Computed values

| formula | space group | case | theory | remark | result | measured |
|---|---|---|---|---|---|---|
| AgSrTeF | P4/nmm | - | HSE06@PBE | - | theoretical smallest direct gap 2.328 eV | - |
| cubic perovskite lithium barium fluoride | - | +1% [001] uniaxial strain | DFT-LDA | - | energy relative to the unstrained cell 0.558 meV/atom; uniaxial stress, positive in tension 1.484 GPa | - |
| Mo3Ni | Pm-3m | - | DFT (PBE) | - | bulk modulus 242 GPa | - |
| sulvanite Cu3NbS4 | P-43m | - | DFT (PBE) | - | theoretical band gap 1.64 eV | - |
| zinc-blende aluminum phosphide | - | at p = 6 GPa | GFN1-xTB (tight binding) | - | volume 20.0 Å³ per atom | - |
| cubic boron arsenide | F-43m | biaxially strained by -1.6% in the (111) plane | MS2 | - | electron effective mass 0.30 electron masses | - |
| sphalerite (zinc sulphide) | - | +0.5% [111] uniaxial strain | AM05 | - | energy relative to the unstrained cell 0.178 meV/atom; uniaxial stress, positive in tension 0.548 GPa | - |
| Al | Fm-3m | at 20 GPa | DFT (PBEsol) | - | electron-phonon coupling constant λ 0.238; electrons' mean free path at 300 K 45.81 nm | Al (Fm-3m) at ambient pressure: electron–phonon coupling constant = 0.38 (by McMillan's formula) |
| L12 SnPt3 | Pm-3m | - | r2SCAN meta-GGA | doubtful: it includes the strain energy of another functional's geometry | formation energy -0.40 eV per atom | formation enthalpy = -200.8 kJ/mol, or -0.5204 eV/atom (298 K, direct calorimetry) |
| CsCl-type TlCa | Pm-3m | - | DFT-LDA | - | bulk modulus 43 GPa | - |
| CuScO2 (copper scandium oxide) | R-3m | in the unit cell of CuInO2 | DFT-LDA | - | electron effective mass 0.73 electron masses | - |
| ScPd2Sn | Fm-3m | on the lattice of YPd2Sn | DFT (PBEsol) | - | bulk modulus 88 GPa | - |
| NaCl-type barium selenide | - | -0.5% [110] uniaxial strain | DFT (PBEsol) | - | lowest optical phonon at the zone centre (negative if imaginary) 107.1 cm⁻¹; mean lattice thermal conductivity at 300 K 8.343 W/(m K); mean lattice thermal conductivity at 300 K with a single isotope of each element 8.566 W/(m K) | - |
| InP (indium phosphide) | - | biaxially strained by -1.5% in the (001) plane | vdW-DF-C09 | - | volume 25.6 Å³ per atom | unstrained InP (F-43m): volume = 25.41 Å³/atom (diffraction) |
| ordered Zn0.5Hg0.5Se | P-4m2 | - | DFT (PBE) | - | volume 26.9 Å³ per atom | - |
| Ti-Ru-Al compound TiRuAl | I4mm | - | r2SCAN meta-GGA | without LO-TO splitting | highest zone-center phonon 391 cm⁻¹ | - |